Ca4TeSF4 (Cmmm) by HSE06 => computed VBM–CBM gap 3.27 eV
Na2PtS2 (Immm), (100) surface, 10.6 Å film by HSE06 => computed VBM–CBM gap 0.00 eV
monoclinic Sr2PbSnO6 (strontium lead tin oxide) (P21/c), (010) facet, d_slab = 11.8 Å by PBEsol => computed VBM–CBM gap 0.84 eV
tetragonal YIrSi3 (yttrium iridium silicide) (I4mm), (100) facet, d_slab = 8.3 Å by HSE06 => computed VBM–CBM gap 0.00 eV
monoclinic Sc-Ru-Pd-Zn compound Sc4RuPd2Zn (C2/m) by HISS => computed VBM–CBM gap 0.00 eV
rhombohedral BaZrP2 (barium zirconium phosphide) (R-3m), (11-20) facet, d_slab = 9.8 Å by r²SCAN => computed VBM–CBM gap 0.00 eV
MgCdZn3Te5 (R3m), (11-20) surface, 4.4 Å film by AM05 => computed VBM–CBM gap 2.71 eV
tetragonal SrCuMnGe2 (strontium copper manganese germanide) (I-4m2) by HISS => computed VBM–CBM gap 0.00 eV
tetragonal Ta-Nb compound Ta8Nb(110) surface (I4/mmm), d_slab = 13.9 Å by r2SCAN+SOC => computed VBM–CBM gap 0.00 eV
Ti5In2Sn (I4/mmm), (100) surface, 4.1 Å film by HISS => computed VBM–CBM gap 0.00 eV
tetragonal Ca-La-Zn compound CaLa2Zn(110) surface (P4mm), d_slab = 10.3 Å by HSE06 => computed VBM–CBM gap 0.00 eV
rhombohedral perovskite lanthanum gallate by r2SCAN+rVV10 => computed VBM–CBM gap 4.43 eV [lab value: LaGaO3 (Pnma): band gap = 4.4 eV]
YNi4GaAl2 (R-3m), (10-10) surface, 3.5 Å film by HSE06 => computed VBM–CBM gap 0.00 eV
monoclinic molybdenum ditelluride by OFR2 => computed VBM–CBM gap 0.00 eV [lab value: MoTe2 (P21/m): band gap = 0.01 eV (film, 1 layer, Arrhenius fit of resistance near charge neutrality)]
triclinic AlGaIn6S2Se6 (P1) by PBE0 => computed VBM–CBM gap 2.24 eV
orthorhombic BiCuF2S(100) surface (Cmcm), d_slab = 5.8 Å by HSEsol => computed VBM–CBM gap 3.38 eV